hexagonal BaNiO3 [P63cm, no. 185] was studied in r2SCAN+U, where its cell volume per atom equals 13.2 Å³ per atom. Experiment gives BaNiO3 (P63mc) a volume of 13.20 Å³/atom (diffraction).
Within HSE06, Tl$_2$Se$_3$ [Cc, #9] is found to have a calculated E$_g$ of 1.31 eV.
Within r2SCAN+U with the gap of HSE06, with independent particles, Li$_2$CuW$_2$O$_8$ [P-1, #2] is found to have an extinction coefficient k of the film at 248 nm of 0.14 and an optical constant n of the film at a wavelength of 248 nm of 2.41.
YTeSe [Cmcm] was studied in r2SCAN+rVV10, where its cell volume per atom equals 30.6 Å³ per atom.
Within a thermal average over PBEsol's bands (fitted to HSE06's), GaAs is found to have an electron conductivity effective mass (HSE06) of 0.069 m0.
KAsO$_3$(001) [P-1, #2] was studied in r2SCAN, where its ionisation energy equals 6.99 eV.
Within r2SCAN, LiLuTe$_2$ [P3m1, #156] is found to have a lattice contribution to the thermal conductivity at 300 K, maximized over direction (Boltzmann equation, r2SCAN functional) of 5.18 W/m-K.
WMoB(111) [Fmmm, #69] was studied in PBEsol, where its vacuum work function equals 4.30 eV.
Within r2SCAN, Bi$_2$Cu(SeO$_3$)$_4$ [P2$_1$/c, #14] is found to have a cell volume per atom of 15.6 Å³ per atom.
SrB$_4$O$_7$ [Pmn2$_1$, #31] was studied in r2SCAN+rVV10, where its calculated E$_g$ equals 8.03 eV. When it is measured, the optical gap is 10.33 eV (orthorhombic Pmn21, optical absorption edge).
Zn2CoTa2O8 [C2/c] was studied in r2SCAN, where its largest atomic magnetic moment equals 2.45 Bohr magnetons, its volume magnetization μ$_{0M}$ equals 0.00 T and its energy of the lowest non-ferromagnetic order relative to the ferromagnetic state equals -4 meV per magnetic atom.
Na$_3$Cd$_2$In$_9$ [Immm, #71] was studied in r2SCAN+rVV10, where its cell volume per atom equals 25.5 Å³ per atom.
Within r2SCAN, MnAu$_2$ [I4/mmm, #139] is found to have a mass per unit volume of 14.82 g cm⁻³, an energy above the convex hull of competing phases of -13 meV per atom, a cohesive energy per atom of 3.64 eV atom⁻¹ and a D(E$_F$) of 0.32 per eV per atom. As measured, it has a density of 15.33 g/cm³ (body-centred tetragonal, powder, Debye-Scherrer X-ray diffraction).
Within r2SCAN, Sc3PtCu2 [P-3m1] is found to have an enthalpy of formation of -0.66 eV atom⁻¹.
Within r2SCAN, Ti$_4$Cu$_2$O [Fd-3m, #227] (remark: the magnetic order is undecided) is found to have a largest atomic magnetic moment of 0.38 Bohr magnetons, a volume magnetization μ$_{0M}$ of 0.28 T, an abs((N_↑ − N_↓)/(N_↑ + N_↓)) at E$_F$ of 23 % and an energy of the lowest non-ferromagnetic order relative to the ferromagnetic state of 4 meV per magnetic atom.
Within r2SCAN, Cu$_2$MgGeSe$_4$(110) [Pmn2$_1$, #31] is found to have an E$_{surf}$ of 0.30 J m⁻².
La$_2$Ni$_5$B$_4$ [C2/m, #12] was studied in r2SCAN, where its mass per unit volume equals 7.34 g cm⁻³, its energy above the convex hull of competing phases equals 3 meV per atom, its cohesive energy per atom equals 5.56 eV atom⁻¹ and its D(E$_F$) equals 0.42 per eV per atom.
Within r2SCAN, Cu$_6$TaNbS$_8$ [P-4m2, #115] is found to have a net spin moment of 0.00 μ_B/atom.
Ca$_2$CdN$_2$ [I4/mmm, #139] was studied in MPB, on r2SCAN with the gap of HSE06, where its minimum center-to-center spacing of two waveguides at a wavelength of 1550 nm equals 1408 nm.
eta-MgZn$_2$ [P6$_3$/mmc, #194] was studied in r2SCAN+rVV10, where its ħω_p,a equals 5.28 eV, its b-axis plasma energy ħω_p equals 5.28 eV, its plasma frequency for light polarized along c equals 5.33 eV and its ω$_p$ (maximum over directions) equals 5.33 eV.
Mg$_4$Te$_3$S [Pmm2, #25] was studied in r2SCAN, where its enthalpy of formation equals -1.18 eV atom⁻¹.
Na$_4$Ni$_3$Sb$_2$O$_{10}$(151) [C2/m, #12] was studied in r2SCAN+U, where its E$_{surf}$ equals 0.89 J m⁻².
Within r2SCAN, CsTbBeSe$_3$ [Cmcm, #63] (remark: 4f levels left out) is found to have a calculated E$_g$ of 2.54 eV.
TiV$_3$O$_9$ [Cc, #9] was studied in r2SCAN+U (remark: the magnetic order is undecided), where its net spin moment equals 0.08 μ_B/atom.